* orthorhombic ordered Ba0.5Ca0.5Ag2GeS4 in P222: HSE06 V/N 22.9 Å³/atom
* orthorhombic BaH5RhSr in Imm2, +2.4% uniaxial strain along [100], other dimensions held: HSE06 electron effective mass m* 0.64 m0
* trigonal CO2Zr6 in P-31m: PET-MAD-S 1.6 (machine-learned potential) (remark: without LO-TO splitting) highest phonon wavenumber at q = 0 (without LO–TO splitting) 512 1/cm
* tetragonal As2Ga2NbTi in P4mm, on the lattice of TiNbSi2As2: PET-OMAD-S (machine-learned potential) second-order elastic constant C44 66.58 GPa, VRH Poisson's ratio 0.300, longitudinal acoustic velocity (polycrystalline average) 5.763 km s⁻¹, polycrystalline shear wave velocity 3.080 km s⁻¹, Debye temperature from elastic constants 409.9 K
* tetragonal CsMnOSe in P4/nmm, on the lattice of TlMnOSe: r2SCAN+rVV10 magnetic moment 1.00 Bohr magnetons per atom
* Cu7Pb in Fm-3m: HSE06 (remark: doubtful: it includes the strain energy of another functional's geometry) ΔE_f 0.12 eV atom⁻¹
* cubic Al4Co3Rh in Im-3m: MS-B86bl V/N 12.0 Å³/atom
* Zr4Si2CN in P-3m1, on the lattice of Ti4Si2CN: MACE-MPA-0 (machine-learned potential) second-order elastic constant C44 209.3 GPa, VRH Poisson's ratio 0.380, longitudinal acoustic velocity (polycrystalline average) 8.637 km s⁻¹, polycrystalline shear wave velocity 3.804 km s⁻¹, Debye temperature from elastic constants 548.5 K
* monoclinic AlCu5 in P2/m: SevenNet-l3i5 (machine-learned potential) wavenumber of the lowest-lying optical phonon at the Brillouin zone centre (negative if imaginary) 86.64 1/cm
* monoclinic F2H2OV2 in C2/c: PBEsol electron effective mass m* 2.08 m0
* triclinic Ag3CuS8Si2Zn2 in P1, +1% uniaxial strain along [010]: MACE-MPA-0+D3(BJ) (machine-learned potential) V/N 19.9 Å³/atom
* orthorhombic FeMn4Ni3 in Pmmm: SevenNet-l3i5 (machine-learned potential) V/N 12.2 Å³/atom
* orthorhombic AgCo7 in Fmm2, +1% biaxial strain in the (001) plane: EAM (force field) V/N 12.1 Å³/atom
* Ni4In3Sn3 in P3m1: PET-OMat-S (machine-learned potential) V/N 19.2 Å³/atom
* rhombohedral Mg2O6SbY in R3: WC (remark: doubtful: it includes the strain energy of another functional's geometry) ΔE_f -2.53 eV atom⁻¹
* BaHfP2 in P4/nmm: HSE06 computed band gap 0.00 eV
* orthorhombic CoIr2Ni3Pd2Si4 in Fmm2, C2 order: BEEF-vdW (remark: doubtful: it includes the strain energy of another functional's geometry) energy relative to the Fmm2 ordering -0.237 meV per atom
* Ti4IrRh3As4 in P-43m: PBEsol (remark: without LO-TO splitting) highest phonon wavenumber at q = 0 (without LO–TO splitting) 300 1/cm
* orthorhombic Cu14MoV in Imm2: r2SCAN magnetic moment 0.16 Bohr magnetons per atom
* cubic LuMgNi4 in F-43m: r2SCAN ΔE_f -0.38 eV atom⁻¹
* Hg7O3Cl2 in Pbcm: r2SCAN+D4 V/N 22.3 Å³/atom [expt.: volume = 22.09 Å³/atom (diffraction)]
* tetragonal carbon dioxide in P42/mnm, at 2 GPa: HSE06+D3 (remark: without LO-TO splitting) highest phonon wavenumber at q = 0 (without LO–TO splitting) 2436 1/cm [expt.: CO2 (alpha-CO2 (cubic), Pa-3): highest zone-centre phonon = 2344 cm⁻¹ (film, 65 K, infrared transmission spectroscopy)]
* monoclinic Al2F8Hf in C2/m: GLLB-SC (remark: doubtful) electron effective mass m* 8.81 m0
* Ba2TiTaO6 in Fm-3m, at 1.5 GPa: WC electronic DOS in a window of about ±0.2 eV centered on the Fermi energy 0.208 states/eV per atom
* TaFeGa5 in P4/mmm: revTPSS (remark: doubtful: it includes the strain energy of another functional's geometry) ΔE_f -0.18 eV atom⁻¹
* tetragonal B2CNi2U in I4/mmm, +2.25% uniaxial strain along [110], other dimensions held: PBEsol+SOC magnetic moment 0.00 Bohr magnetons per atom
* monoclinic Co2Cr in Cm, at 12 GPa: MEAM (force field) V/N 10.6 Å³/atom
* β-oxygen (O), -1% biaxial strain in the (0001) plane: TM electron effective mass m* 2.94 m0
* tetragonal CuTa in P4/nmm: r2SCAN density 13.63 g/cm³, average nearest-neighbour interatomic distance 2.618 Å, length of lattice vector a 2.797 Å, c-axis lattice parameter 7.616 Å, ⟨d⟩ from the Cu site to its 12 NNs 2.678 Å
* orthorhombic ordered Ba0.5Sr0.5Pb2O3 in Amm2, on the lattice of BaSrSn4O6: TASK electron effective mass m* 0.35 m0
* hexagonal La5Pb3Zn in P63/mcm, +1.6% biaxial strain in the (0001) plane: r2SCAN (0001) out-of-plane strain -1.440 %
* cubic LaSi3 in Pm-3m: r2SCAN ΔE_f -0.07 eV atom⁻¹